rev-vdW-DF2 run on CuPtAl₃ (P2/m), (1,1) superlattice finished: computed bandgap = 0.00 eV
HSE12s run on SiS₂, free-standing 2D crystal, 2L, θ = 180°, S atop S finished: ionisation energy = 7.08 eV
GGA-PBEsol run on Fr₂ZnCdAs₂ (P6̄m2), (2,2) superlattice finished: formation enthalpy = -0.32 eV atom⁻¹
GGA-PBEsol run on Fe3Co2Ir2Cu (P4mm), 1 + 1 superlattice (remark: doubtful) finished: electronic DOS in a window of about ±0.4 eV centered on the Fermi energy = 0.940 states/eV per atom
r²SCAN run on HfRuGe (Pnma) finished: cell length a = 6.431 angstrom, unit cell dimension b = 4.137 angstrom, c = 7.409 angstrom, calculated density = 11.87 g cm⁻³, avg. NN distance r_NN = 2.592 angstrom, average distance between Hf and its 16 nearest neighbours = 3.090 angstrom
LDA run on CaBiSbO₄ (Cm), (1,1) superlattice finished: median of the energy distribution of optical transitions = 6.180 eV
PBEsol+SOC run on Sr₂FeRuO₆ (Fm3̄m) finished: magnetic moment = 0.43 μB/atom
PET-OMat-S (machine-learned potential) run on Rb₂K₂AgAuP₂ (C2), (1,1) superlattice finished: Voigt–Reuss–Hill shear modulus = 8.33 GPa, E_Hill = 21.90 GPa, highest Γ-point phonon frequency of the simulation cell = 293.4 cm-1, VRH Poisson's ratio = 0.315, polycrystalline longitudinal sound velocity = 2.729 km/s, polycrystalline transverse sound velocity = 1.418 km/s
r²SCAN run on TiCu₂Al (P4/mmm) finished: mean atomic volume = 13.6 Å³/atom [experiment: TiCu2Al (Fm-3m): volume = 13.66 Å³/atom (diffraction)]
GGA-PBEsol run on V₄AlInC₂ (P3̄m1), (2,2) superlattice finished: formation enthalpy = -0.50 eV atom⁻¹
N12 run on LiAuP2 (Cc) finished: m_e* = 0.43 m_0
BEEF-vdW run on V₂Ni₃Pd₃ (Pmmn), (2,2) superlattice (remark: doubtful: it includes the strain energy of another functional's geometry) finished: formation enthalpy = -0.17 eV atom⁻¹
SevenNet-0 (machine-learned potential) run on Ti₄CO₂N (P4/mmm), (1,1) superlattice finished: elastic stiffness coefficient c44 = 37.56 GPa, VRH Poisson's ratio = 0.359, polycrystalline longitudinal sound velocity = 7.556 km/s, polycrystalline transverse sound velocity = 3.542 km/s, Debye temperature (elastic) = 556.4 K
HSE12s run on SrH₂S₂, free-standing 2D crystal, 2L, parallel, top-layer H over bottom-layer Sr finished: computed bandgap = 4.86 eV
GGA-PBEsol run on AgIn3SbAsSe2 (Pmm2), 3 + 3 superlattice finished: formation enthalpy = -0.23 eV atom⁻¹
mBEEF run on MoRuSi (P-6m2) finished: electronic DOS in a window of about ±0.4 eV centered on the Fermi energy = 0.445 states/eV per atom
PET-OMat-S (machine-learned potential) run on WFePt2 (P4/mmm) finished: bulk modulus B_0 = 224 GPa
HISS run on RuPtCoNi₂Al₃ (R3m), (1,1) superlattice finished: magnetic moment = 0.53 μB/atom
MACE-MPA-0 (machine-learned potential) run on Zr₂CuRh (Cmmm), (1,1) superlattice finished: mean atomic volume = 17.7 Å³/atom
GGA-PBEsol run on BaSr₂Mg (P4mm) finished: electronic DOS in a window of about ±0.4 eV centered on the Fermi energy = 1.209 states/eV per atom, Voigt–Reuss–Hill shear modulus = 8.58 GPa, E_Hill = 21.40 GPa, elastic stiffness coefficient c11 = 25.55 GPa, elastic stiffness coefficient c12 = 4.70 GPa, elastic stiffness coefficient c13 = 12.34 GPa
LDA run on Te₂Se, free-standing 2D crystal, 2L, θ = 180°, Te atop Te (remark: doubtful) finished: E_vac − E_CBM = 5.43 eV
GGA-PBEsol run on Sr₂Zn₂In₄SnPb (P4mm), (2,2) superlattice finished: formation enthalpy = -0.31 eV atom⁻¹
r²SCAN run on BaGe₂ (P3̄m1) finished: electronic DOS in a window of about ±0.4 eV centered on the Fermi energy = 0.140 states/eV per atom
GGA-PBEsol run on BaSrMg₂Co₂Ga₄ (P4/mmm), (2,2) superlattice finished: mean atomic volume = 20.6 Å³/atom
mBEEF run on Ag₃In (I4/mmm) finished: electronic DOS in a window of about ±0.4 eV centered on the Fermi energy = 0.277 states/eV per atom
mTASK run on Pb₃SnO (Pm3̄m) finished: computed bandgap = 0.00 eV
revTPSS run on ZnInPO (Pmc21) (remark: doubtful: it includes the strain energy of another functional's geometry) finished: formation enthalpy = -0.65 eV atom⁻¹
r²SCAN run on MnFe₆Pt (Pmm2) finished: magnetic moment = 2.44 μB/atom
r²SCAN run on Ca₆Mg₂CN (P4/mmm), (2,2) superlattice finished: electronic DOS in a window of about ±0.4 eV centered on the Fermi energy = 0.773 states/eV per atom
GGA-PBEsol run on LiTaO2 (P63/mmc) finished: formation enthalpy = -2.49 eV atom⁻¹
GGA-PBEsol run on Sc₂Hf₄AsP (Amm2), (1,1) superlattice finished: formation enthalpy = -0.74 eV atom⁻¹
r²SCAN run on FeRuN4 (P2/m), 1 + 1 superlattice finished: electronic DOS in a window of about ±0.4 eV centered on the Fermi energy = 0.544 states/eV per atom